* rocksalt NbN: DFT (PBE) volume 10.7 Å³/atom; vs measured: volume 10.50 Å³/atom (diffraction)
* La2RuAlO6 (P4/mmm), at 2.5 GPa: DFT (PBE) (remark: doubtful) largest spin moment on one atom 0.000 μB
* Co₈SiGe₃ (P6̄m2, No. 187), at 7.5 GPa: DFT (r2SCAN) volume 10.6 Å³/atom
* TiCrN₂ (P4/mmm, No. 123), +2.4% biaxial strain in the (110) plane: DFT (PBEsol) density of states within about 0.2 eV of the Fermi level 0.402 states/eV per atom, mean Fermi velocity 4.984 10⁵ m/s, spin polarisation near the Fermi level 3.61 %, largest spin moment on one atom 2.115 μB, mean in-plane stress, positive in tension 13.87 GPa
* Ni8As6BiSb (Fmm2): DFT (LDA) density of states within about 0.4 eV of the Fermi level 0.612 states/eV per atom
* GaAlAsSb (P3m1, No. 156), at 1.5 GPa: DFT (PBEsol) change in volume -2.309 %
* La2SiGe (Pmn21): DFT (LDA) energy of formation -0.80 eV/atom
* In₂GaSb₃ (Imm2, No. 44): vdW-DF-cx computed band gap 0.00 eV
* ZrS2, sheet, +0.75% biaxial strain in its plane: HSEsol ionization energy 7.13 eV
* h-BN (P6₃/mmc, No. 194), -1.6% uniaxial strain along [1-100]: non-SCC DFTB+LJ (tight binding) mean electron mass 0.56 m_e
* SiGe (Pnma), +3% uniaxial strain along [010]: Tersoff (force field) energy relative to the unstrained cell 8.363 meV/atom, uniaxial stress, positive in tension 4.262 GPa
* Zn₂SiO₄-II: rigid-ion Morse (force field) energy relative to the Pbam structure -160.4 meV/atom
* PbSnSeTe (R3m), -2.4% biaxial strain in the (0001) plane: DFT (LDA) lowest optical phonon at the zone centre (negative if imaginary) 54.01 cm⁻¹
* InGaAl₂Sb₄ (Cm, No. 8): DFT (PBE) bulk modulus 45 GPa
* W₃MoGeSi₇ (Pm, No. 6), -1% biaxial strain in the (010) plane: vdW-DF-cx computed band gap 0.00 eV
* Lu₂Si₃N₄O₃ (P4̄2₁m, No. 113): AM05 hole mass (harmonic mean over directions) 1.605 m_e
* Mo₃ReS₈ (Pmm2, No. 25), -0.8% biaxial strain in the (010) plane: GFN1-xTB (tight binding) (remark: doubtful: it relaxed to a cell whose proportions differ from the given one's by over 8%) volume 17.5 Å³/atom
* CdZnI₄, isolated sheet: LDA+U ionization energy 6.21 eV
* In5BN6 (P31m): DFT (LDA) density 7.099 g/cm³, mean distance to the nearest neighbour 1.892 Å, lattice constant a 5.792 Å, lattice constant c 5.385 Å, mean distance from the B site to its 4 nearest neighbours 1.614 Å
* Pd3Rh3SbBi5 (Cm), +1.2% uniaxial strain along [010]: DFT (PBE) density of states within about 0.4 eV of the Fermi level 0.587 states/eV per atom, energy relative to the unstrained cell 0.648 meV/atom, uniaxial stress, positive in tension 0.869 GPa
* Ca₄NSbBr₂ (I4̄m2, No. 119): DFT (PBEsol) computed smallest direct gap 1.428 eV
* InAl₂Sb₃ (P3m1, No. 156): DFT (PBE) volume 32.2 Å³/atom
* Ti2TaNbCo8 (P3m1): DFT (PBE) volume 12.5 Å³/atom
* FeB-type TiSi (Pnma), -1.5% uniaxial strain along [001]: AM05 volume 14.4 Å³/atom